Calculated properties

Formula & Symmetry & Method & Result & observed \\
\hline
Cu$_{2}$CdGeTe$_{2}$Se$_{2}$ & C2 & DFT-HSE06 & theoretical min. direct gap 0.79 eV; theoretical E$_{gap}$ with SO coupling 0.66 eV & - \\
Mg$_{3}$Se$_{2}$S & Cc & DFT-HSE06 & theoretical min. direct gap 3.85 eV & - \\
Ba2AlSe4 & P21/c & DFT-HSE06 & theoretical min. direct gap 1.93 eV; theoretical E$_{gap}$ with SO coupling 1.91 eV & - \\
Tl$_{2}$ZrGe$_{3}$O$_{9}$ & P6$_{3}$/m & DFT-HSE06 & theoretical min. direct gap 4.41 eV; theoretical E$_{gap}$ with SO coupling 4.24 eV; theoretical density 5.98 g/cm3; energy relative to competing phases -15 meV atom⁻¹ & - \\
ZrTi$_{2}$O$_{6}$ & C2/m & DFT-HSE06 & theoretical min. direct gap 4.83 eV & - \\
Ag2GeO3 & P212121 & DFT-HSE06 & theoretical min. direct gap 1.52 eV; theoretical density 6.33 g/cm3; energy relative to competing phases 8 meV atom⁻¹ & - \\
Zn(IO$_{3}$)$_{2}$ (zinc iodate) & P2$_{1}$ & DFT-HSE06 & theoretical min. direct gap 4.96 eV; theoretical E$_{gap}$ with SO coupling 4.87 eV; theoretical density 4.98 g/cm3; energy relative to competing phases -91 meV atom⁻¹ & band gap = 3.9 eV (powder, optical absorption edge); Zn(IO3)2 (phase not stated): density = 5.064 g/cm³ (298 K) \\
BaCa(CO$_{3}$)$_{2}$ (barium calcium carbonate) & P2$_{1}$/m & DFT-HSE06 & theoretical min. direct gap 6.75 eV; theoretical E$_{gap}$ with SO coupling 6.71 eV & - \\